First-principles data

| Compound | Symmetry | System | Theory | Volume per atom [Å^3/atom] | experiment |
|---|---|---|---|---|---|
| 2H-tantalum disulfide | - | no spin | r2SCAN+D4 | 19.7 | TaS2 (P63/mmc): volume 19.18 Å³/atom (diffraction) |
| PbHfO4 | I41/a | - | r2SCAN+rVV10 | 11.9 | - |
| hexagonal Hf2 P7 Ru12 | P-6 | - | DFT (r2SCAN) | 13.8 | - |
| rhombohedral C3 Cr2 Ti2 | R-3m | no spin | DFT (r2SCAN) | 10.0 | - |
| Co2Nb4Se13 | C2/m | - | r2SCAN+rVV10 | 21.8 | - |
| KLiMgTe2 | P3m1 | - | DFT (r2SCAN) | 31.6 | - |
| monoclinic C32 O1 Si32 | Cm | no spin | DFT (r2SCAN) | 10.3 | - |
| orthorhombic C2 Nb2 Zr1 | Immm | - | DFT (r2SCAN) | 14.2 | - |